DFT results

1. hexagonal Ti₃AlB₄N₂ in P6₃/mmc: DFT-r2SCAN net moment 0.00 μB per atom
2. CsLi2TlTiO4 in Pbam: r2SCAN+rVV10 volume 15.2 Å³ per atom
3. rhombohedral Sb₉Te in R3̄m: r2SCAN+D4 volume 30.2 Å³ per atom
4. Pd2GaSn3 in I-42d, (102) surface: DFT-r2SCAN surface energy 0.71 J/m²
5. orthorhombic YPt₃Cu₆Au₃ in Imm2, (001)-oriented surface: DFT-r2SCAN surface energy 1.37 J/m²
6. Ti2NbSi6 in P6222: DFT-r2SCAN mean surface energy of the equilibrium shape 1.96 J/m², share of the equilibrium shape on its main form of face 45 %, flatness of the equilibrium shape 1, elongation of the equilibrium shape 1.11, sphericity of the equilibrium shape 0.96, formation energy of a 5 nm particle -0.314 eV per atom
7. monoclinic Na₄O(SO₄) in P2₁: r2SCAN+rVV10 net moment 0.00 μB per atom
8. tetragonal ScFe₂Co₄Pt₉ in P4/mmm, (114)-oriented surface: DFT-r2SCAN adsorption energy of whole H2O in r2SCAN -1.05 eV
9. orthorhombic ordered Mg₀.₅Zn₀.₅As in Pca2₁: r2SCAN+rVV10 volume 20.7 Å³ per atom
10. tetragonal Zn₂₃Be₈PtTe₃₂ in P4̄2m: HSEsol energy of formation -0.52 eV per atom
11. rhombohedral ordered Sn₀.₅Ge₀.₅Te in R3m: r2SCAN+rVV10 volume 29.5 Å³ per atom
12. rhombohedral CsHfTe₂ in R3̄m, (101̄4)-oriented surface: r2SCAN+rVV10 surface energy 0.33 J/m²
13. NaAgGa2O4 in P-3m1: DFT-HSE06 energy of formation -1.59 eV per atom
14. monoclinic Na₂Si₂O₅ in P2₁/c: DFT-r2SCAN volume 13.5 Å³ per atom [measured: volume 13.09 Å³/atom (diffraction)]
15. triclinic CaCuSe₄O₁₀ in P1̄: r2SCAN+U+rVV10 net moment 0.00 μB per atom
16. orthorhombic LiOH·H₂O in Ama2: r2SCAN+rVV10 energy of formation -1.38 eV per atom [measured: LiOH(H2O) (monoclinic, C2/m): formation enthalpy -791 kJ/mol]
17. MgPd2As in Pnma, (100) surface: DFT-r2SCAN surface energy 0.80 J/m²
18. Ru3Si in P4/mmm: DFT-r2SCAN root-mean-square Fermi velocity 5.28 10⁵ m/s, plasma frequency along a 6.28 eV, plasma frequency along b 6.28 eV, plasma frequency along c 4.93 eV
19. trigonal Ni₂ZnSn₂ in P3̄m1, (011̄2)-oriented surface, no spin: DFT-r2SCAN surface energy 0.95 J/m²
20. trigonal NaMgAlB₁₄C₆N₈ in P3: DFT-r2SCAN net moment 0.00 μB per atom
21. hexagonal Ho₂(SeO₃)₃ in P6₃/m: r2SCAN+rVV10 volume 17.0 Å³ per atom
22. cubic Ti₂FeCo₃Ga₂ in Pn3̄m: DFT-r2SCAN bulk modulus 161 GPa
23. rhombohedral ScTaMnCo₃ in R3m, (0001)-oriented surface: DFT-r2SCAN surface energy 2.24 J/m²
24. monoclinic LiCuO₂ in C2/m: r2SCAN+U+rVV10 energy above competing phases 36 meV/atom